ScVBr6 (P-31m), uniaxially strained by +2% along [1-100] / LDA / magnetic moment: 0.25 Bohr magnetons per atom
GaNbC2 (P63mc) / GGA-PBE / lowest zone-centre optic mode frequency (negative when imaginary): 88.11 cm-1
RbLaAl2As2 (Pm) / PET-OMAD-S (machine-learned potential) / formation enthalpy: -0.46 eV atom⁻¹
CdHg3S3Te (Pmm2) / GGA-PBEsol / mean atomic volume: 22.1 Å³/atom
LiCu3O2 (R-3m) / SevenNet-l3i5 (machine-learned potential) / elastic tensor component C11: 88.08 GPa / elastic tensor component C12: 86.07 GPa / elastic tensor component C13: 74.75 GPa / elastic tensor component C33: 89.48 GPa / elastic tensor component C44: 7.29 GPa
MgLiSn (F-43m) / GGA-PBE / Debye temperature derived from elastic moduli: 222.8 K
Ta2NS (Amm2), +2.4% uniaxial strain along [010] / GGA-PBEsol / density of states N(E) averaged over approximately E_F ± 0.4 eV: 0.455 states/eV per atom / E(ε) − E(0): 5.200 meV/atom / σ_uniaxial (tensile > 0): 5.121 GPa
Hf4SnGeSi2O16 (P-4m2), +1.6% uniaxial strain along [001] / LDA / calculated smallest direct gap: 3.484 eV
WMo2Si6 (C222) / GGA-PBEsol / mean atomic volume: 13.3 Å³/atom
Zr4WC5 (R-3m), uniaxially strained by -3% along [0001] / MACE-MPA-0 (machine-learned potential) / mean atomic volume: 12.4 Å³/atom
ordered MoS1.5Se0.5 (P-3m1), +3% equibiaxial strain in (0001), other strain components zero / PBE+D3(BJ) / calculated energy gap: 0.42 eV; vs experiment: MoS1.5Se0.5 (alloy, P63/mmc): optical gap 1.79 eV (1 layer, photoluminescence)
NbWMo2 (Pm), (001) plane strained biaxially by -1% / PET-OMAD-S (machine-learned potential) / mean atomic volume: 15.8 Å³/atom
CuBiO2 (R-3m), fixed NaBiO2 cell / GGA-PBEsol / average Fermi velocity: 2.259 10⁵ m/s
MgCu2 (Fd-3m), at 10 GPa / RPBE / density of states N(E) averaged over approximately E_F ± 0.2 eV: 0.405 states/eV per atom
MnAgAl2 (P4/mmm) / GGA-PBE / crystallographic density D_x: 6.062 g cm⁻³ / avg. NN distance r_NN: 2.636 Å / a-axis lattice constant: 2.800 Å / lattice parameter c: 7.576 Å / average nearest-neighbor distance at the 12-coordinate Ag site: 2.872 Å
ordered Ge0.25Sn0.5Si0.25O2 (C2/m) / GGA-PBE / effective mass of electrons: 0.21 m_0
Sc4IrPtGa2 (R-3m), (0001) plane strained biaxially by -0.8% / PET-OMat-S (machine-learned potential) / E(ε) − E(0): 1.413 meV/atom / average in-plane normal stress (+ tensile, − compressive): -1.574 GPa
Na3Cl2Br (I4/mmm), (110) plane strained biaxially by +1% / SevenNet-0 (machine-learned potential) (remark: without LO-TO splitting) / highest optical phonon frequency at Γ: 170 cm-1
ordered Sn0.5Si0.5C (P-4m2) / PET-MAD-S 1.6 (machine-learned potential) / mean atomic volume: 13.0 Å³/atom
GaIn2As3 (Cmcm), at 6 GPa / MACE-MPA-0 (machine-learned potential) / mean atomic volume: 20.5 Å³/atom
AlPO4 (I-4) / PBE+D3(BJ)-ATM / formation enthalpy: -2.62 eV atom⁻¹; vs experiment: AlPO4 (berlinite, P3121): formation enthalpy -1733.4 kJ/mol (298.15 K)
MnCoSn2O6 (R3), (0001) plane strained biaxially by +3% / GGA-PBE (remark: not the ground state) / magnetic moment: 0.80 Bohr magnetons per atom
LaLuO3 (P3m1), (0001) plane strained biaxially by -0.8% / GGA-PBE / E(ε) − E(0): 1.683 meV/atom / average in-plane normal stress (+ tensile, − compressive): -2.163 GPa
ordered In0.5Ga0.5S0.25Se0.75 (P3m1), (0001) plane strained biaxially by -1% / HSE / calculated smallest direct gap: 1.593 eV